First-principles data

K3WAsSe3 [Pnma, no. 62] was studied in r2SCANh, where its volume equals 32.2 Å³ per atom.
KAcN2H2 [Cm] was studied in r2SCAN, where its volume equals 15.9 Å³ per atom.
NaPt8Si6 [P4/mmm] was studied in r2SCAN, where its volume equals 16.9 Å³ per atom.
Within r2SCAN+rVV10, Li6PbZnGa4F24 [P312, no. 149] is found to have a volume of 10.2 Å³ per atom.
Experimentally, V3Te4 (C2/m) has a volume of 22.29 Å³/atom (diffraction). Within r2SCAN+rVV10, V3Te4 [C2/m, no. 12] is found to have a volume of 23.9 Å³ per atom.
Within r2SCAN, SrBeBiH [P-3m1, no. 164] is found to have a volume of 20.4 Å³ per atom.
Hf3Bi2N2 [R-3m, no. 166] was studied in r2SCAN, where its volume equals 18.7 Å³ per atom.
Pd9S [I4/mmm, no. 139] (spin-restricted) was studied in r2SCAN+rVV10, where its volume equals 15.4 Å³ per atom.
MgSc2O4 [Fd-3m, no. 227] was studied in r2SCAN, where its volume equals 11.9 Å³ per atom.
La3Th2Ge3 [P63/mcm] was studied in r2SCAN, where its volume equals 29.3 Å³ per atom.
Ca2Cu9Ti8Ru4O36 [Immm, no. 71] was studied in r2SCAN, where its volume equals 10.2 Å³ per atom.
In experiments on Zr2Ni2Sn (P4/mbm), the volume is 17.05 Å³/atom (diffraction). Zr2Ni2Sn [P4/mbm] was studied in r2SCAN, where its volume equals 17.1 Å³ per atom.
Within r2SCAN, BaCa2H6 [P-62m] is found to have a volume of 14.1 Å³ per atom.
Yb3InO [Pm-3m, no. 221] was studied in revTPSS, where its volume equals 21.3 Å³ per atom.
Within r2SCAN, Ag3TaTe3Se [R3m] is found to have a volume of 32.5 Å³ per atom.
Within r2SCAN, NaAg7MnGa7O8S8 [P1] is found to have a volume of 18.2 Å³ per atom.